Calculated properties

Q: What does PBE give for a (11-20)-oriented SnSiGe2 surface (R3m, #160) (H-terminated 6.3 Å slab)?
A: The ionization energy is 4.74 eV.

Q: What does RPBE+D3 give for In4Sb3As (P-43m, #215)?
A: The energy of mixing from InAs and InSb in the F-43m structure is 14.06 meV/atom.

Q: What does PBE give for the (111) surface of Cs2HfCl6 (Fm-3m) (17.8 Å film)?
A: The calculated band gap is 4.26 eV.
When bulk Cs2HfCl6 (Fm-3m) is measured, the optical gap is 5.6 eV (powder, photoluminescence excitation maximum of the intrinsic 375 nm emission).

Task: estimate the MACE-MPA-0 (machine-learned potential) result for the V(Al)⁰ defect (site 1 of 3) in Ag2Al5 intermetallic (R-3m, #166) (supercell of 28 atoms, under aluminum-rich conditions).
Answer: defect formation energy 0.71 eV